Ni5CdP (P4/mmm), on the lattice of Ni5InP by LDA (VWN) => average DOS within approximately ±0.2 eV of the Fermi level 0.806 states/eV per atom
ordered TiS1.25Se0.5Te0.25 (P3m1, no. 156), on the lattice of Mo4S5Se2Te by LDA => average DOS within approximately ±0.4 eV of the Fermi level 0.629 states/eV per atom, spin polarization ratio near the Fermi energy 1.60 %, maximum local spin moment 0.180 Bohr magnetons
cubic calcium metasilicate perovskite (Pm-3m, no. 221) by r²SCAN => formation energy per atom -3.08 eV per atom; vs experiment: CaSiO3 (β-wollastonite, P-1): formation enthalpy = -390.9 kcal/mol
CaScZn2Ge2 (P-3m1, no. 164) by LDA (remark: doubtful: it includes the strain energy of another functional's geometry) => formation energy per atom -0.55 eV per atom
BaCuZn3 (Pm-3m), on the lattice of BaPtZn3 by LDA+SOC => average DOS within approximately ±0.2 eV of the Fermi level 0.619 states/eV per atom
CaIn2SiO6 (Cc, no. 9), -3.6% biaxial strain in the (001) plane by GLLB-SC => calculated band gap 4.72 eV
KTaO3 (Pm-3m) by LDA => volume per atom 12.3 Å3/atom; vs experiment: volume = 12.69 Å³/atom (298 K, diffraction)
Co2FeNi3 (P4/mmm) by MEAM (force field) => volume per atom 11.2 Å3/atom
ordered EuS0.5Te0.5 (P4/mmm, no. 123) by r²SCAN => volume per atom 30.4 Å3/atom
RaSrCaFeS6 (F-43m, no. 216), no spin by PBEsol => volume per atom 22.4 Å3/atom
ordered In0.5Ga0.25Al0.25P (R3m, no. 160), -0.8% biaxial strain in the (0001) plane by LAK => effective mass of electrons 0.18 m_0
MgCd3Zn2Se6 (P3m1, no. 156) by PBEsol => lattice constant a 4.170 Å, cell parameter along the c axis 20.64 Å, mass per unit volume 5.160 g/cm³, average nearest-neighbour interatomic distance 2.539 Å
NbW2MoS8 (P3m1, no. 156), +2.4% uniaxial strain along [1-100], other dimensions held by HSE12 => calculated band gap 0.00 eV
BaAl2HfO6 (R-3, no. 148) by r²SCAN => K0 118 GPa
TiRhCoPb (F-43m, no. 216) by HISS (remark: not the ground state) => frequency of the lowest Γ-point optical mode (negative values denote imaginary frequencies) 167.1 1/cm
Nb2VN3 (I4/mmm, no. 139) by PBEsol => volume per atom 9.9 Å3/atom
ZrPd2O6 (P-31m, no. 162) by mBEEF => hole effective mass mh* harmonically averaged over directions 1.508 m_0
NiSb2Se6 (C2/m) by r2SCAN+rVV10 => average DOS within approximately ±0.2 eV of the Fermi level 0.423 states/eV per atom
SnTaMoS6 (P3m1, no. 156) by PBEsol+DMFT => maximum long-time d-shell magnetic moment in the paramagnetic phase 0.253 Bohr magnetons, maximum instantaneous local moment of a d shell 1.855 Bohr magnetons, effective mass enhancement 1.088
MgLi2SnS4 (I-42m, no. 121) by HSE06 => calculated band gap 3.43 eV
AgCu3 (C2/m), +2.4% biaxial strain in the (001) plane, other dimensions held by LDA => average DOS within approximately ±0.2 eV of the Fermi level 0.312 states/eV per atom, ⟨vF⟩ 9.894 10⁵ m/s, strain energy 16.13 meV atom⁻¹, average in-plane stress (σxx + σyy)/2 (tensile > 0) 8.157 GPa
Pd8AgAu (P2/m) by EAM (force field) => volume per atom 15.1 Å3/atom
BeAg2SnS4 (I-42m, no. 121) by LDA => calculated band gap 0.26 eV
Ta3Sn (Pm-3n, no. 223) by PBEsol => mass per unit volume 15.09 g/cm³, average nearest-neighbour interatomic distance 2.708 Å, lattice constant a 5.261 Å, ⟨d⟩ from the Ta site to its 14 NNs 3.057 Å; vs experiment: a = 5.278 Å (X-ray diffraction)